α-PbO2-type SnO2 [No. 60], uniaxial strain ε = -2.25% along [100]
functional: DFT (r2SCAN)
cell volume per atom: 11.8 Å3/atom
experimental value: unstrained SnO2 (P42/mnm): volume 11.97 Å³/atom (diffraction)

AuCl [No. 186]
functional: DFT (r2SCAN)
cell volume per atom: 22.8 Å3/atom

Ca2Ti4V2O13 [No. 12]
functional: PBE+U
cell volume per atom: 12.5 Å3/atom

stannite Cu2HgSiTe4 [No. 121]
functional: DFT (PBEsol)
cell volume per atom: 27.4 Å3/atom

ordered Mg0.75Cd0.25O [No. 12]
functional: MACE-MPA-0 (machine-learned potential)
cell volume per atom: 10.7 Å3/atom

MnCoNi6 [No. 123]
functional: PET-OMat-S (machine-learned potential)
cell volume per atom: 11.1 Å3/atom

ordered Ga0.8Al0.2P [No. 44], -1.2% biaxial strain parallel to (001)
functional: PET-OMat-S (machine-learned potential)
cell volume per atom: 20.6 Å3/atom

Fe3Co10Mn [No. 156]
functional: DFT (PBEsol)
cell volume per atom: 10.4 Å3/atom